Formula, Symmetry, Case, Theory, Remark, Result, experiment
Ta3Ni3Ge2Si, P-6, -, MACE-MPA-0 (machine-learned potential), -, Voigt–Reuss–Hill shear modulus 82.31 GPa; Young's modulus (Voigt–Reuss–Hill average) 216.6 GPa; elastic stiffness coefficient c11 265.1 GPa; elastic stiffness coefficient c12 135.0 GPa; elastic stiffness coefficient c13 172.2 GPa; elastic stiffness coefficient c33 289.2 GPa, -
ZrNbN2, Imma, uniaxial strain ε = -0.5% along [100], GGA-PBEsol, -, volume per atom 11.1 Å³/atom, -
AlB2N2P, Cm, uniaxial strain ε = -0.5% along [001], PBE+D3(BJ), -, lowest optical-branch frequency at the BZ center (negative for an imaginary mode) 178.3 cm⁻¹; ⟨ε∞⟩ 5.940; mean long-wavelength refractive index 2.437, -
HfZr3O8, P-4m2, -, MACE-MPA-0 (machine-learned potential), -, volume per atom 11.6 Å³/atom, -
Al3AsSb2, Cc, -, PET-OMat-S (machine-learned potential), -, volume per atom 27.8 Å³/atom, -
Y2GeSiO7, Cm, +2% biaxial strain in the (001) plane, HSE06@PBE, -, theoretical band gap Eg 6.14 eV, -
Si3CGe2, P3m1, -, PET-OMat-S (machine-learned potential), -, volume per atom 17.7 Å³/atom, -
ScAlN2, P4/mmm, -, GGA-PBE, without LO-TO splitting, highest phonon wavenumber at q = 0 (without LO–TO splitting) 616 cm⁻¹, -
In7GaAs8, Pm, -, DFT-LDA, -, volume per atom 26.8 Å³/atom, -
Sn3Ge5, P3m1, -, DFT-LDA, -, average DOS within approximately ±0.2 eV of the Fermi level 0.141 states/eV per atom, -
CuSiP2, I-42d, +1.2% isotropic strain within the (001) plane, GGA-PBE, -, strain perpendicular to the (001) plane -1.462 %, -
MgY2NiCu, Cmmm, -, LAK, -, average DOS within approximately ±0.2 eV of the Fermi level 0.669 states/eV per atom, -
Bi2ScIn3N6, C2, -, DFT-LDA, -, conduction-band effective mass 0.28 m0, -
Zn4S3Se, Pm, -, DFT-LDA, -, volume per atom 19.3 Å³/atom, -
ScPtSb, F-43m, constrained to the ScNiSb lattice, r²SCAN, -, conduction-band effective mass 1.09 m0, -
zirconium titanate, Pmn21, -2% isotropic strain within the (001) plane, GGA-PBEsol, -, maximum first-shell bond length around oxygen 2.124 Å; strain perpendicular to the (001) plane 2.408 %, -
LaYO3, P3m1, -, GGA-PBEsol, doubtful, directional harmonic mean hole mass ⟨1/mh*⟩⁻¹ 1.120 m0, -
GeSnO4, Cmmm, -, rigid-ion Morse (force field), -, lowest optical-branch frequency at the BZ center (negative for an imaginary mode) 166.4 cm⁻¹, -
CuAu-I-type Ga2SbAs, -, -0.8% isotropic strain within the (110) plane, SCAN, -, E_strain 0.912 meV atom⁻¹; half-trace of the in-plane stress tensor (compression negative) -0.944 GPa, -
Ge3C, P3m1, -, GFN1-xTB (tight binding), -, lowest optical-branch frequency at the BZ center (negative for an imaginary mode) 42.76 cm⁻¹, -
ZrW2N3, I4/mmm, -, GGA-PBEsol, -, volume per atom 10.5 Å³/atom, -
trimagnesium diphosphide, P-3m1, -, GGA-PBEsol, -, volume per atom 19.2 Å³/atom, Mg3P2 (Pn-3m): volume = 20.75 Å³/atom (diffraction)
Cs4SnS4, P-43m, "(001) biaxial strain, ε∥ = +3.6%, ε⊥ = 0", HSE06@PBE, -, theoretical direct band gap 3.280 eV, -
γ-trigermanium tetranitride, Fd-3m, -, DFT-LDA, -, conduction-band effective mass 0.19 m0, -
SnSiO4, Pmn21, -1% isotropic strain within the (001) plane, PET-OMat-S (machine-learned potential), -, volume per atom 10.1 Å³/atom, -
bcc cobalt metal, -, -, DFT-LDA, -, calculated density 9.611 g/cm³; average nearest-neighbor distance 2.365 Å; unit-cell parameter a 2.731 Å; ⟨d⟩ from the Co site to its 8 NNs 2.365 Å, "a = 2.82 Å (bcc); Co (α, hcp, P63/mmc): density = 8.9 g/cm³ (293 K)"
LaAl4, I4/mmm, -, GGA-PBEsol, -, calculated density 3.948 g/cm³; average nearest-neighbor distance 2.734 Å; unit-cell parameter a 4.295 Å; length of lattice vector c 11.26 Å; ⟨d⟩ from the La site to its 16 NNs 3.416 Å, "density = 4.08 g/cm³ (tetragonal, X-ray density), a = 4.43 Å (BaAl4 type)"
IrPtCu9Al, Imm2, -1.5% biaxial strain in the (001) plane, DFT-LDA, -, unit-cell parameter a 3.607 Å; unit cell dimension b 7.106 Å; length of lattice vector c 11.00 Å; calculated density 11.61 g/cm³; average nearest-neighbor distance 2.520 Å; min. Pt–1NN distance 2.551 Å, -
Mn2FePtCu4, Pmm2, -, MACE-MPA-0 (machine-learned potential), -, volume per atom 13.1 Å³/atom, -
potassium metaniobate, Pm-3m, -, r²SCAN, doubtful: it includes the strain energy of another functional's geometry, energy difference ΔE with respect to the R3m phase 7.30 meV atom⁻¹, -
NbRuB, P-62m, -3% uniaxial strain along [11-20], PET-OMat-S (machine-learned potential), -, volume per atom 12.3 Å³/atom, -
NiZnO4, Amm2, on the lattice of NiCdO4, rev-vdW-DF2, -, magnetic moment per atom 0.03 μB per atom, -